{"formula": "Sn5Si3Ge2", "sg": "R3m", "xc": "DFT-PBEsol", "average DOS within approximately ±0.4 eV of the Fermi level [states/eV per atom]": 0.175, "energy of mixing ΔE_mix (reference states: SnGe and SnSi, both in space group R3m) [meV atom⁻¹]": 7.776}
{"formula": "HfSe2", "case": "two-dimensional crystal", "xc": "DFT-PBEsol", "electron affinity [eV]": 5.0}
{"formula": "CsCl-type CsI", "sg": "Pm-3m", "case": "(110) surface, 13.2 Å film", "xc": "DFT-PBE", "E_vac − E_VBM [eV]": 4.9, "observed": "CsI (Pm-3m): ionisation energy = 6.4 eV (photoemission threshold)"}
{"formula": "GeSiO4", "sg": "P21212", "case": "(010) surface, 9.4 Å film", "xc": "DFT-PBEsol", "E_vac − E_VBM [eV]": 7.4}
{"formula": "3R-NbS2", "case": "two-dimensional crystal, 2-layer slab", "xc": "PBE+D3(BJ)", "cleavage energy [J/m2]": 0.6}
{"formula": "Tl2Al2SSe3", "sg": "P3m1", "xc": "HSE06@PBE", "calculated energy band gap [eV]": 1.2}
{"formula": "scrutinyite-type SnO2", "case": "In replacing Sn, sublattice concentration 1/8", "xc": "BLYP", "remark": "doubtful: it includes the strain energy of another functional's geometry", "energy of substitution [eV]": 1.9}
{"formula": "PtNiGa2", "sg": "P4/mmm", "case": "(110) surface, 4.2 Å film", "xc": "DFT-PBEsol", "workfunction [eV]": 5.0}
{"formula": "CdIn2Se4", "sg": "I-42m", "xc": "DFT-PBEsol", "lattice constant a [Å]": 5.764, "c-axis lattice parameter [Å]": 11.74, "density ρ [g/cc]": 5.601, "mean nearest-neighbor separation [Å]": 2.612, "shortest nearest-neighbor distance [Å]": 2.605, "observed": "CdIn2Se4 (P-42m): density = 5.54 g/cm³ (direct experimental density, not x-ray)"}
{"formula": "MgCd2SeTe2", "sg": "P3m1", "case": "(11-20) slab, 9.1 Å thick film", "xc": "DFT-PBE", "calculated minimum direct band gap [eV]": 1.693}
{"formula": "ScGe2SbTe5", "sg": "P3m1", "case": "neutral Te vacancy (next to 3 Ge), 36-atom cell", "xc": "rVV10", "mean outward NN displacement Δr around the defect [Å]": 0.173, "largest host-atom relaxation distance [Å]": 0.548}
{"formula": "alpha-GeSe", "sg": "Pnma", "case": "two-dimensional crystal, 1-layer slab", "xc": "DFT (LDA)", "electron affinity [eV]": 3.7, "observed": "GeSe (Pnma): electron affinity = 4.27 eV (ionisation energy less the band gap)"}
{"formula": "Sn2RhVTe6", "case": "two-dimensional crystal", "xc": "DFT-HSE06", "net magnetic moment μ [Bohr magnetons per atom]": 0.2}
{"formula": "CdNiO2", "sg": "R-3m", "case": "neutral O interstitial, supercell size: 32 atoms", "xc": "DFT-PBEsol", "calculated ε(lowest unoccupied) − ε(highest occupied) [eV]": 0.000}
{"formula": "YI3", "sg": "R-3", "xc": "PBE+D3(BJ)", "volume per atom [Å^3/atom]": 41, "observed": "volume = 42.23 Å³/atom (293 K, diffraction)"}
{"formula": "GeO2", "sg": "I41/amd", "case": "(001) surface, 9.1 Å film", "xc": "DFT-PBE", "workfunction [eV]": 6.9, "observed": "GeO2 (rutile, P42/mnm): work function = 5.5 eV"}
{"formula": "TaNbS4", "sg": "P2/m", "xc": "DFT-r2SCAN", "remark": "doubtful: it includes the strain energy of another functional's geometry", "energy of mixing ΔE_mix (reference states: TaS2 and NbS2, both in space group P-3m1) [meV atom⁻¹]": -3.569}
{"formula": "Ba3Si6N2O12", "sg": "P-3", "xc": "r2SCAN+rVV10", "remark": "doubtful: it includes the strain energy of another functional's geometry", "heat of formation [eV atom⁻¹]": -3.0}
{"formula": "WMoO6", "sg": "P4mm", "case": "V substituting for W, under -1.5% of biaxial strain in the (001) plane, 1 in 4", "xc": "DFT-PBE", "remark": "doubtful", "energy of substitution [eV]": 1.4}
{"formula": "TaMo", "sg": "Cmmm", "case": "(100) slab, 6.5 Å thick film", "xc": "DFT-PBE", "workfunction [eV]": 3.9}
{"formula": "NaCl-type ScC", "xc": "MACE-MPA-0 (machine-learned potential)", "frequency of the highest optical mode at Γ in the computed cell [cm⁻¹]": 500.4}
{"formula": "Pb3ZrHfSnO9", "sg": "Cm", "xc": "DFT-PBEsol", "frequency of the highest optical mode at Γ in the computed cell [cm⁻¹]": 784.9, "energy of mixing ΔE_mix (reference states: Pb3ZrSn2O9 and Pb3ZrHf2O9, both in space group Cm) [meV atom⁻¹]": -4.760}
{"formula": "Ge3Si", "sg": "P3m1", "case": "neutral Ge monovacancy (site 6 of 9), supercell size: 48 atoms", "xc": "DFT-PBEsol", "calculated ε(lowest unoccupied) − ε(highest occupied) [eV]": 0.000}
{"formula": "HP3-SiS2", "case": "(110) slab, 14.0 Å thick film", "xc": "PET-OMAD-S (machine-learned potential)", "specific surface energy [J/m2]": 0.7}
{"formula": "Mn2Fe3Co3", "sg": "R-3m", "xc": "DFT-r2SCAN", "net magnetic moment μ [Bohr magnetons per atom]": 2.4}
{"formula": "AgAu2In", "sg": "F222", "xc": "DFT-PBEsol", "average DOS within approximately ±0.4 eV of the Fermi level [states/eV per atom]": 0.275, "energy of mixing ΔE_mix (reference states: Au3In and Ag3In, both in space group I4/mmm) [meV atom⁻¹]": -35.24}
{"formula": "CrMoN2", "sg": "P63/mmc", "case": "Sn replacing Mo, sublattice concentration 1/8", "xc": "DFT-PBE", "remark": "doubtful", "energy of substitution [eV]": 4.5}
{"formula": "ZnS", "sg": "Cm", "case": "P replacing S (site 4 of 5), sublattice concentration 1/15", "xc": "PET-OMat-S (machine-learned potential)", "energy of substitution [eV]": 2.1}
{"formula": "α-V2O5", "sg": "Pmmn", "case": "(010) surface, 5.8 Å film", "xc": "DFT (LDA)", "specific surface energy [J/m2]": 0.9}
{"formula": "Ni2MnFe", "sg": "P4/mmm", "xc": "DFT (LDA)", "net magnetic moment μ [Bohr magnetons per atom]": 1.8}
{"formula": "rhombohedral LiNbO3", "sg": "R3c", "case": "N replacing O, sublattice concentration 1/24", "xc": "DFT-r2SCAN", "lattice constant a [Å]": 5.142, "c-axis lattice parameter [Å]": 13.91, "avg. dopant–NN distance (4 neighbors) [Å]": 2.134, "atomic volume change ΔΩ/Ω_0 [%]": 0.564}
{"formula": "TaNbN2", "sg": "Pmm2", "case": "C substituting for N (next to 2 Nb and 4 Ta), 1 in 16", "xc": "DFT-PBE", "remark": "doubtful: it includes the strain energy of another functional's geometry", "energy of substitution [eV]": 1.6}